Simulation summary

| Crystal | Space group | System | Theory | Mean electron mass [m_e] | observed |
|---|---|---|---|---|---|
| β-Mg3As2 | P-3m1 | +2% biaxial strain in the (10-10) plane, other dimensions held | revTPSS | 0.09 | - |
| Sr3AlAs3 | Cmce | uniaxial [100] strain of -1.5% | r2SCAN | 0.53 | - |
| BaSrHf2O6 | P4/mmm | (110) plane strained biaxially by +1.6%, remaining dimensions unchanged | PBEsol | 0.47 | - |
| Bi3InS3Se3 | R3m | +2% biaxial strain parallel to (001) | PBE+D3(BJ) | 0.20 | - |
| Sn3Si5 | P-43m | - | r2SCAN | 0.18 | - |
| Au2PbS3 | Cc | +1% uniaxial strain along [010], other dimensions held | optB86b-vdW | 0.34 | - |
| Bi2Al4O9 | Pbam | - | PBEsol | 0.56 | - |
| SnZnS2 | P-6m2 | - | vdW-DF2 | 0.27 | - |
| cubic SrTiO3 | Pm-3m | +2.4% uniaxial strain along [110], other dimensions held | r2SCAN | 0.61 | SrTiO3 (Pm-3m): electron mass 1.8 mₑ (roughly, a density-of-states mass, at light doping, below 9 K, from the electronic specific heat, on Nb-doped single crystals) |
| AlYIn2O6 | P3m1 | at 9 GPa | r2SCAN | 0.31 | - |
| AlSi2TaO8 | I-4m2 | - | LAK | 1.38 | - |
| CsRbLi4I6 | C2/m | - | PBEsol | 0.30 | - |